Computed values

In the lab, MoS2 (P63/mmc) shows an electron mass of 0.85 m_e (approximate, electron-doped surface layer, density of order 1e13 cm-2, ARPES). At the PBE+D3(BJ) level, rhombohedral moly disulfide (under +1.5% shear between [0001] and [11-20]) (remark: doubtful: the result may have an error that comes from the set-up or the analysis) shows a me* of 0.62 m₀. At the GFN1-xTB (tight binding) level, tetragonal TiVCN (space group P4/mmm, no. 123) (under +3.6% shear between [001] and [110]) shows a strain energy per atom of 4.275 meV atom⁻¹ and a τ of 4.290 GPa. At the HSE06@PBE level, a sheet of AlInCdO4 shows a calculated energy gap of 1.65 eV. At the PET-OMat-S+D3(BJ) (machine-learned potential) level, In2B3N4P (space group Imm2) (remark: without LO-TO splitting) shows a maximum zone-center phonon frequency (no LO-TO splitting) of 909 1/cm. According to PBE+D3(BJ), trigonal ordered Hf0.25Zr0.75S0.25Se1.75 (space group P3m1, no. 156) has a formation energy per atom of -1.38 eV atom⁻¹. At the vdW-DF-cx level, trigonal PtSTe (space group P3m1, no. 156) (at a pressure of 0.5 GPa) shows an atomic volume of 20.6 Å3/atom. At the GW (G0W0 from PBE) level, rhombohedral cesium dichloroiodate (space group R-3m, no. 166) (under +1.5% shear between [0001] and [1-100]) shows a calculated direct band gap of 4.765 eV. At the GLLB-SC level, orthorhombic lithium orthotitanate (space group Cmcm, no. 63) (under uniaxial strain of -1% in the [001] direction) shows a calculated energy gap of 7.27 eV. At the revTPSS level, a sheet of ordered SiAs0.5P0.5 (in-plane strain: +1%, biaxial) (remark: doubtful) shows an E_vac − E_VBM of 5.80 eV. According to PBE+U, tetragonal Sn4Cu4LaGd (space group P4mm, no. 99) has an atomic volume of 21.5 Å3/atom. At the GGA-PBEsol level, tetragonal In2NiTa (space group I4/mmm, no. 139) shows an atomic volume of 17.4 Å3/atom. At the GGA-PBEsol level, monoclinic GeHf2N4 (space group Pm, no. 6) shows a static dielectric constant κ of 12.9. Experimentally, Mo0.5W0.5Se2 (monolayer, P63/mmc) has an optical gap of 1.57 eV (monolayer, 300 K, photoluminescence). According to LDA, WMoSe4 (space group P-6m2) (+0.8% biaxial strain in the (0001) plane) has a calculated energy gap of 0.73 eV. At the GGA-PBEsol level, tetragonal Ni6CoMn (space group P4/mmm, no. 123) shows a crystal density of 9.086 g/cm^3, a ⟨dNN⟩ of 2.448 Å, a length of lattice vector a of 3.486 Å, a cell length c of 7.007 Å and an average distance from the Co site to its 12 nearest neighbors of 2.450 Å. As measured, AlN (wurtzite, P63mc) has a bulk modulus of 202 GPa. According to r²SCAN, hexagonal aluminium nitride (space group P63/mmc, no. 194) (initialized in the NiAs-type phase) has a bulk modulus B of 262 GPa. At the GGA-PBE level, monoclinic ordered PtGe0.125Si0.875 (space group Pm, no. 6) (under uniaxial strain of -3% in the [001] direction) shows a near-Fermi-level density of states (DOS, window half-width ≈ 0.4 eV) of 0.254 states/eV per atom. According to MS2, cubic barium metatitanate (under +3.6% shear between [001] and [110]) (remark: doubtful) has a mh* (harmonic average over directions) of 1.245 m₀. According to GGA-PBEsol, tetragonal AlYN2 (space group I41/amd, no. 141) (same cell size and shape as YScN2) (remark: without LO-TO splitting) has a maximum zone-center phonon frequency (no LO-TO splitting) of 490 1/cm. At the LDA level, tetragonal Co2NiRu (space group P4/mmm, no. 123) shows a net magnetic moment μ of 0.82 μ_B/atom. According to r²SCAN, CoPt2Si6 (space group Immm) (at 2.5 GPa) has a near-Fermi-level density of states (DOS, window half-width ≈ 0.2 eV) of 0.149 states/eV per atom. According to PBE+D3(BJ), rhombohedral ordered Sn0.25Ge0.75 (space group R3m, no. 160) has an atomic volume of 26.3 Å3/atom. At the HSE06@PBE level, cubic Ag6CdCl8 (space group Fm-3m, no. 225) shows a calculated energy gap of 2.54 eV. According to HSEsol, Zr3SiO8 (space group P4/mmm) (on the lattice of Zr3TiO8) has a calculated energy gap of 1.62 eV. At the MACE-MPA-0+D3(BJ) (machine-learned potential) level, CsLuS2O8 (space group C2/m) (+1% biaxial strain in the (100) plane) shows an atomic volume of 18.4 Å3/atom.